In₂Ga₃AlN₆ [#8], -1.2% biaxial strain in the (100) plane by GGA-PBE → average volume per atom 13 Å^3/atom
TiNbCl6 [Fm-3m] by GGA-PBE → average volume per atom 28 Å^3/atom
RuVO₄ [#14], -2% biaxial strain in the (001) plane by GGA-PBEsol → average volume per atom 9 Å^3/atom
TaNbO₅ [#1] by GGA-PBE (remark: doubtful: the cell's symmetry or starting geometry may have kept it from a lower structure) → average volume per atom 14 Å^3/atom
MoSiC2 [P63mc], +2% uniaxial strain along [0001] by GGA-PBEsol → average volume per atom 12 Å^3/atom
half-Heusler MgCuSb [F-43m], +1.5% biaxial strain in the (001) plane by GGA-PBEsol → average volume per atom 20 Å^3/atom [measured: unstrained MgCuSb (F-43m): volume 19.55 Å³/atom (diffraction)]
orthorhombic NiGe, +2% biaxial strain in the (001) plane by GGA-PBE → average volume per atom 14 Å^3/atom [measured: unstrained NiGe (Pnma): volume 13.40 Å³/atom (diffraction)]
AuAgSn₂ [#51] by GGA-PBEsol → average volume per atom 22 Å^3/atom
NbP [#187] by PBE+rVV10L → average volume per atom 16 Å^3/atom
Sr2ZrRuO6 [P4/mmm], -1% uniaxial strain along [001] by SevenNet-l3i5 (machine-learned potential) → average volume per atom 14 Å^3/atom
Ru₄HfTaSi₄ [#123] by GGA-PBEsol → average volume per atom 15 Å^3/atom
HfZr2TaN4 [P4mm] by GGA-PBE → average volume per atom 12 Å^3/atom
BaSrHf₂O₆ [#123], +1% biaxial strain in the (100) plane by SevenNet-0 (machine-learned potential) → average volume per atom 15 Å^3/atom
HfSiC₂ [#160] by r²SCAN → average volume per atom 13 Å^3/atom
CuIn₃ [#71] by GGA-PBEsol → average volume per atom 22 Å^3/atom
TaVS₅ [#6], at 1.5 GPa by GGA-PBEsol → average volume per atom 19 Å^3/atom